{"formula": "2H-SiC", "sg": "P63mc", "case": "(10-10) surface, 8.0 Å film, hydrogen-capped", "xc": "HSE06@PBE", "computed lowest direct bandgap [eV]": 4.194, "observed": "bulk SiC (3C, F-43m): smallest direct gap = 6.0 eV (298 K)"}
{"formula": "GaAlN2", "sg": "P3m1", "case": "(11-20) surface, 4.8 Å film", "xc": "LDA", "computed lowest direct bandgap [eV]": 1.459}
{"formula": "hexagonal lanthanum chloride", "sg": "P6_3/m, #176", "case": "(0001) facet, 8.8 Å thick film", "xc": "PBEsol", "computed lowest direct bandgap [eV]": 3.722, "observed": "bulk LaCl3 (P63/m): band gap = 7.0 eV"}
{"formula": "ordered Cd0.2Zn0.8Se", "sg": "I-4m2, #119", "case": "(100) facet, 6.2 Å thick film", "xc": "LDA", "computed lowest direct bandgap [eV]": 1.556, "observed": "Cd0.2Zn0.8Se (alloy, zincblende, F-43m): band gap = 2.37 eV (film, 300 K, spectroscopic ellipsometry)"}
{"formula": "3R-molybdenum disulfide", "sg": "R3m, #160", "case": "two-dimensional (2D) nanosheet, 4L", "xc": "LDA", "computed lowest direct bandgap [eV]": 1.596}
{"formula": "rock salt lead telluride", "sg": "Fm-3m, #225", "case": "(110) facet, 11.4 Å thick film", "xc": "r2SCAN", "computed lowest direct bandgap [eV]": 0.673, "observed": "bulk PbTe (rocksalt, Fm-3m): smallest direct gap = 0.32 eV (300 K)"}
{"formula": "rutile ZnF2", "sg": "P42/mnm", "case": "(110) surface, 10.2 Å film", "xc": "r2SCAN", "computed lowest direct bandgap [eV]": 3.718, "observed": "bulk ZnF2 (P42/mnm): band gap = 7.0 eV"}
{"formula": "InGaAlP3", "sg": "P3m1", "case": "(11-20) surface, 8.0 Å film", "xc": "PBE", "computed lowest direct bandgap [eV]": 1.637}
{"formula": "CCsNS", "sg": "Pnma, #62", "xc": "revTPSS", "computed lowest direct bandgap [eV]": 4.571}
{"formula": "gallium oxide", "case": "(100) slab, ca. 12 Å thick, outermost gallium exchanged for indium", "xc": "LDA", "computed lowest direct bandgap [eV]": 2.237}
{"formula": "Ag2GeS3", "sg": "Cmc2_1, #36", "case": "(100) facet, 11.7 Å thick film", "xc": "LDA", "computed lowest direct bandgap [eV]": 0.968, "observed": "bulk Ag2GeS3 (Cmc21): smallest direct gap = 2.13 eV (powder, UV-vis diffuse reflectance)"}
{"formula": "ordered HgSe0.5Te0.5", "sg": "Pmc2_1, #26", "case": "(110) facet, 7.8 Å thick film", "xc": "HSEsol", "computed lowest direct bandgap [eV]": 1.220}